DFT results

Within PBE, SnGe2SiO8 (C2) is found to have a theoretical band-gap energy of 2.73 eV.

Within LDA, KNaBr2 (P-3m1) (same cell size and shape as KAgBr2) is found to have a theoretical band-gap energy of 4.00 eV.

Sc2InGaO6 (R3) ((0001) biaxial strain, ε = -2.25%) was studied in LDA, where its theoretical band-gap energy equals 3.91 eV.

Within rev-vdW-DF2, rocksalt WC is found to have a theoretical band-gap energy of 0.00 eV. Experiment gives it a band gap of 0 eV (cubic, a metal, no gap).

CsGaRe2O6 (P4/mmm) (under +1.12% shear between [100] and [001]) was studied in PBEsol, where its theoretical band-gap energy equals 0.00 eV.

Within RPBE, In2SbAs (P-4m2) (at p = 4 GPa) is found to have a theoretical band-gap energy of 0.00 eV. In the lab, InAs0.50Sb0.50 (alloy, zinc blende, F-43m) shows a band gap of 0.11 eV (film, 5 K, magneto-infrared transmission).

Within PBE+D3(BJ), MoSSe (P63mc) (+2.25% biaxial strain in the (0001) plane, other dimensions held) is found to have a theoretical band-gap energy of 0.68 eV. In experiments on MoSSe (P3m1), the optical gap is 1.78 eV (film, 1 layer, 0 K, photoluminescence of the neutral exciton).

Within HSE06, LiPbLaHf3O9 (P3m1) is found to have a theoretical band-gap energy of 5.35 eV.

Within PBE+D3(BJ), WSeTe (Pm) ((001) biaxial strain, ε = +2%) is found to have a theoretical band-gap energy of 0.00 eV.

Within optB86b-vdW, NiAs-type MoN (P63/mmc) (at p = 2.5 GPa) is found to have a theoretical band-gap energy of 0.00 eV. Experiment gives MoN (P63mc) at ambient pressure a band gap of 0 eV (a metal, no gap).

Within r2SCAN+rVV10, C15 LaNi2 (Fd-3m) is found to have a theoretical band-gap energy of 0.00 eV. As measured, LaNi2 (phase not stated) has a band gap of 0 eV (a metal, no gap).

Within PBE, a two-dimensional crystal of RuBr3 is found to have a theoretical band-gap energy of 0.00 eV.